Calculated properties

| crystal | space group | system | lab value | method | remark | result |
|---|---|---|---|---|---|---|
| CaF2 | Fm-3m | on the lattice of CdF2 | unstrained CaF2 (Fm-3m): band gap = 11.8 eV | DFT (PBEsol) | - | calculated energy band gap 7.32 eV |
| Ti2PdN | R-3m | - | - | DFT (PBEsol) | - | average DOS within approximately ±0.2 eV of the Fermi level 0.594 states/eV per atom; mean magnitude of the group velocity on the Fermi surface 3.121 10⁵ m/s; arithmetic mean of the Voigt and Reuss shear moduli 86.61 GPa; VRH-averaged elastic modulus E 227.5 GPa; elastic constant C11 359.8 GPa; elastic constant C12 121.7 GPa |
| B2 FeSi | - | +2% biaxial strain in the (111) plane, other dimensions held | - | PET-MAD-S 1.6 (machine-learned potential) | - | elastic strain energy 13.10 meV/atom; average in-plane stress (tensile positive) 9.850 GPa |
| V3P | Pm-3n | - | - | hybrid DFT (HSE06) | - | formation energy -0.82 eV/atom |
| TiW2Ir | P42/mmc | on the lattice of TiV2Ir | - | DFT (r2SCAN) | - | average nearest-neighbor distance 2.474 angstrom; ⟨d⟩ from the W site to its 14 NNs 2.809 angstrom |
| ZrTi2Se6 | P-3m1 | - | - | DFT (LDA) | doubtful: it includes the strain energy of another functional's geometry | formation energy -1.18 eV/atom |
| BaAu2Sn2 | P21/m | - | - | DFT (LDA) | doubtful | average DOS within approximately ±0.2 eV of the Fermi level 0.467 states/eV per atom |
| SrCoO6Br | P312 | - | - | MS2 | - | formation energy -1.12 eV/atom |
| Ca2CrN2 | C2/m | - | - | PBEsol+DMFT | - | largest local d moment surviving at long times in the paramagnet 0.810 μ_B; largest instantaneous d-electron local moment 1.947 μ_B; m*/m_band 1.921 |
| In3Al2As3P2 | R3m | - | - | TASK | - | electron band mass 0.13 m_e |
| Mg6Pd2Ga | P-3m1 | - | - | DFT (PBEsol) | - | formation energy -0.35 eV/atom |
| PtCoSi2 | P21 | - | - | DFT (r2SCAN) | - | density 10.28 g cm⁻³; average nearest-neighbor distance 2.340 angstrom; lattice constant a 4.519 angstrom; b-axis lattice constant 4.640 angstrom; c 4.778 angstrom; β (conventional cell) 91.29 ° |
| PdIn | Pm-3m | -1.6% uniaxial strain along [110] | - | DFT (PBEsol) | - | average DOS within approximately ±0.2 eV of the Fermi level 0.343 states/eV per atom; mean magnitude of the group velocity on the Fermi surface 10.13 10⁵ m/s; elastic strain energy 1.091 meV/atom; applied uniaxial stress (σ > 0 for tension) -1.615 GPa |
| CoAuIn | Imma | - | - | DFT (r2SCAN) | - | lowest zone-center optical phonon frequency (negative if imaginary) -34.82 cm^-1 |
| Zr2Ni2GaSb | I-42d | - | - | DFT (PBEsol) | - | mean atomic volume 17.6 Å3/atom |
| PbZnSSe | P63mc | - | - | r²SCAN+rVV10 | - | electron band mass 0.31 m_e |
| Nb5W | C2/m | - | - | PET-MAD-S 1.6 (machine-learned potential) | - | bulk modulus B0 121 GPa |
| ordered Sn0.5Ge0.5O | P4mm | - | - | rVV10 | - | mean atomic volume 16.8 Å3/atom |
| ordered BaSi0.5Ge0.5 | Amm2 | - | - | DFT (PBEsol) | - | lowest zone-center optical phonon frequency (negative if imaginary) 72.36 cm^-1 |
| YSc2Ga2N5 | R-3m | - | - | hybrid DFT (HSE06) | - | calculated Eg (direct) 2.706 eV |
| Heusler ZrNi2In | Fm-3m | - | - | hybrid DFT (HSE06) | - | formation energy -0.47 eV/atom |
| TiIrP | F-43m | - | - | DFT (PBEsol) | without LO-TO splitting | top zone-centre optical mode 292 cm^-1 |
| MoF3 | R-3c | - | - | mBEEF | not the ground state | formation energy -2.54 eV/atom |
| GaAl4SbAs4 | Imm2 | at 6 GPa | - | r²SCAN+D4 | without LO-TO splitting | top zone-centre optical mode 404 cm^-1 |